* BiSbS3 in R3m, sheet, 3 layers: PBE+D3(BJ) (remark: doubtful) ionization potential 5.71 eV
* trigonal PbAs₂O₆ in P3̄1m, No. 162, (112̄0) facet, film thickness 10.0 Å: HSE06 ionization potential 8.28 eV
* monoclinic BiSb₃Se₄Te₂ in Pm, No. 6, nanosheet, layer count 2: LDA (remark: doubtful) ionization potential 5.38 eV
* rhombohedral bismuth(III) selenide, nanosheet, 1-layer slab: rSCAN ionization potential 6.22 eV
* monoclinic ScYN₂ in C2/m, No. 12, (010) facet, film thickness 5.0 Å: HSEsol (remark: doubtful: the step to a band edge, which was taken from another method's bands, may not hold here) ionization potential 3.42 eV
* wurtzite CdS in P63mc, (10-10) surface, 14.5 Å film: PBE0@PBE ionization potential 6.99 eV [measured: CdS (P63mc): ionisation energy = 7.26 eV (photoemission)]
* trigonal MoSeTe in P3̄m1, No. 164, nanosheet, layer count 2: PBE+D3(BJ) ionization potential 4.10 eV
* wurtzite AlP in P63mc, (10-10) surface, 6.7 Å film: PBEsol ionization potential 5.77 eV
* monoclinic Al₂In₃As₄Sb in Cm, No. 8, (010) facet, film thickness 8.5 Å: optB88-vdW ionization potential 5.22 eV
* rhombohedral GaAuSeTe in R3m, No. 160, (112̄0) facet, film thickness 8.6 Å: PBEsol ionization potential 5.16 eV
* tetragonal Al₅P₄As in I4̄, No. 82, (100) facet, film thickness 13.2 Å: PBE ionization potential 5.06 eV
* AlAs (aluminum arsenide), slab model of the (101̄0) surface, film thickness ~14 Å: WC ionization potential 5.33 eV